DFT results

Calculations on a monoclinic GeSi$_{3}$(001) slab (space group P2/m) (H-capped slab of thickness 6.7 Å) with PBE0@PBE yield a calculated band gap of 2.39 eV.
With PBEsol+D3(BJ), we obtain for a sheet of SnSSe (space group P21/m) (3 layers) a calculated band gap of 0.72 eV. In the lab, SnSSe (alloy, P-3m1) shows a band gap of 1.59 eV (nanostructure, diffuse reflectance).
Calculations on the (001) surface of WMo2Si6 (space group C222) (19.7 Å film) with optB88-vdW yield a calculated band gap of 0.00 eV.
Calculations on an ultrathin sheet of orthorhombic SnGeSeTe (space group Pmc2$_{1}$) (3-layer) with HSE06@PBE yield a calculated band gap of 1.08 eV.
Calculations on the (110) surface plane of cubic YPtSb (yttrium platinum antimonide) (space group F$\bar{4}$3m) (13.8 Å thick) with HSE06 yield a calculated band gap of 0.20 eV. Measurements on bulk YPtSb (F-43m) find a band gap of 0.16 eV (high-temperature resistivity).
With r2SCAN, we obtain for rhombohedral Sn$_{2}$S$_{3}$Se (space group R$\bar{3}$m) a calculated band gap of 1.08 eV.
With PBE, we obtain for the (110) surface of WP (space group I41md) (5.7 Å film) a calculated band gap of 0.00 eV. In the lab, bulk WP (B31, Pnma) shows a band gap of 0 eV (a metal, no gap).
Calculations on an ultrathin sheet of AlN (aluminium nitride) with PBEsol yield a calculated band gap of 2.98 eV.
Calculations on the (11-20) surface of wurtzite ZnTe (space group P63mc) (8.6 Å film) with HSE06@PBE yield a calculated band gap of 2.97 eV. Experimentally, ZnTe (P63mc) has an optical gap of 3.13 eV (nanostructure, 1.5 nm, (11-20) face, UV-Vis absorption).
With HSE06@PBE, we obtain for trigonal KAlMo$_{2}$O$_{8}$ (potassium aluminium molybdate) (space group P$\bar{3}$m1) a calculated band gap of 5.67 eV.
Calculations on rhombohedral Au$_{5}$Sb (space group R32) with LAK yield a calculated band gap of 0.00 eV.
Calculations on orthorhombic PbGeSSe (space group Pmn2$_{1}$) with PBEsol yield a calculated band gap of 0.31 eV.
With HSE06, we obtain for an orthorhombic SiGe$_{3}$(010) slab (space group Imm2) (H-capped slab of thickness 13.1 Å) a calculated band gap of 1.06 eV.
Calculations on GaAlO3 (space group R32) with HSE06@PBE yield a calculated band gap of 6.17 eV. As measured, GaAlO3 (alloy, R-3c) has a band gap of 6.45 eV (film, XPS energy-loss onset).
With PW91, we obtain for a zinc-blende mercury(II) telluride(110) slab (9.2 Å thick) a calculated band gap of 0.67 eV. In experiments on bulk HgTe (F-43m), the band gap is 0 eV (a semimetal, at an unstated temperature).
With PBE, we obtain for monoclinic Cd$_{3}$In$_{2}$SnO$_{8}$ (space group Cm) a calculated band gap of 0.26 eV.